Calculated properties

SCAN+rVV10 run on gupeiite (triiron silicide) finished: formation energy = -0.30 eV per atom [measured: formation enthalpy -81 kJ/mol]
optPBE-vdW run on Al₄As₃Ga₄P₅ (No. 156) finished: volume = 22.1 Å³ per atom
DFT (r2SCAN) run on Ni3Au (P63/mmc) finished: volume = 12.4 Å³ per atom
MS-PBEl run on Ni₃Ti (No. 59), at 15 gigapascals (remark: doubtful: the average over energy may be far from the value at the Fermi level itself, and can even change the other way) finished: density of states within about 0.2 eV of the Fermi level = 0.432 states/eV per atom
PBEsol+DMFT run on Co₃Fe (No. 59) finished: calculated band gap = 0.00 eV
WC run on BPt₆Ti₂ (No. 225) finished: net magnetic moment = 0.29 μB per atom
DFT (r2SCAN) run on AgCa₈CuPd₆ (No. 42), -1.5% biaxial strain parallel to (100) finished: longest distance from Cu to its first shell of neighbours = 2.538 Å, strain normal to the (100) plane = 1.700 %
PET-OMat-S (machine-learned potential) run on PbCaFeN2 (C2/m) finished: bulk modulus = 66 GPa
hybrid DFT (HSE06) run on MnPbSn (No. 46) finished: calculated band gap = 0.00 eV
PET-OMat-S (machine-learned potential) run on AlAs₃Ga₃P (No. 25), -1.5% uniaxial strain parallel to [100] finished: energy relative to the unstrained cell = 1.781 meV/atom, uniaxial stress, positive in tension = -1.669 GPa
DFT (LDA) run on rhombohedral arsenic, -1.2% biaxial strain parallel to (0001) finished: energy relative to the unstrained cell = 2.992 meV/atom, mean in-plane stress, positive in tension = -1.903 GPa
DFT (r2SCAN) run on Mn₂Ni₃Pt₃ (No. 8) (remark: not the ground state) finished: formation energy = -0.16 eV per atom